With DFT (PBEsol), we obtain for CsCl-type silver monobromide (remark: doubtful) a density of states within about 0.2 eV of the Fermi energy of 0.021 states/eV per atom.

Calculations on TiSnTe4 in #10 with rSCAN yield a density of states within about 0.2 eV of the Fermi energy of 0.443 states/eV per atom.

Calculations on omega-Nb in P6/mmm with RPBE yield a density of states within about 0.2 eV of the Fermi energy of 1.005 states/eV per atom and a mean magnitude of the group velocity on the Fermi surface of 4.504 10⁵ m/s.

Experimentally, LuFe2 (Fd-3m) has an ordered moment of 1.69 μB (polycrystal, for Fe, 4.2 K, 57Fe spin-echo NMR). With DFT (PBE), we obtain for cubic Laves phase LuFe2 (spins ferromagnetic) a density of states within about 0.2 eV of the Fermi energy of 0.923 states/eV per atom, a spin polarisation of the electronic states near the Fermi level of 8.45 % and a maximum spin magnetic moment on a single atom of 1.823 Bohr magnetons.

Calculations on GaAlB2P4 in #25 with r2SCAN meta-GGA (remark: doubtful) yield a density of states within about 0.2 eV of the Fermi energy of 0.301 states/eV per atom.

With DFT (PBEsol), we obtain for LiAg2Al in #225 (on the lattice of LiAg2In) a density of states within about 0.2 eV of the Fermi energy of 0.294 states/eV per atom, a mean magnitude of the group velocity on the Fermi surface of 11.64 10⁵ m/s, an orientationally averaged unscreened plasma frequency of 7.912 eV and a ⟨ρλ⟩ (orientational average) of 9.386 10⁻¹⁶ Ω m².

With revPBE, we obtain for SnGe3 in #160 a density of states within about 0.2 eV of the Fermi energy of 0.056 states/eV per atom.

Calculations on NbMo in #65 with rSCAN yield a density of states within about 0.2 eV of the Fermi energy of 0.600 states/eV per atom and a mean magnitude of the group velocity on the Fermi surface of 7.790 10⁵ m/s.

Calculations on Pd3NiGe4 in #6 (at 2.5 GPa) with RPBE yield a density of states within about 0.2 eV of the Fermi energy of 0.308 states/eV per atom.

With PBE+D4, we obtain for MgCu2-type CaAl2 a density of states within about 0.2 eV of the Fermi energy of 0.447 states/eV per atom.

In the lab, Co (P63/mmc) shows an ordered moment of 1.71 μB (powder, for Co). Calculations on cobalt metal in #139 with DFT-LDA yield a density of states within about 0.2 eV of the Fermi energy of 1.421 states/eV per atom, a mean magnitude of the group velocity on the Fermi surface of 3.157 10⁵ m/s, a spin polarisation of the electronic states near the Fermi level of -76.61 % and a maximum spin magnetic moment on a single atom of 1.619 Bohr magnetons.

Calculations on CoAl7 in #47 (+0.5% biaxial strain in the (001) plane) with DFT (PBEsol) yield a density of states within about 0.2 eV of the Fermi energy of 0.359 states/eV per atom, an energy relative to the unstrained structure of 0.437 meV atom⁻¹ and a mean in-plane stress σ∥ (positive = tensile) of 0.979 GPa.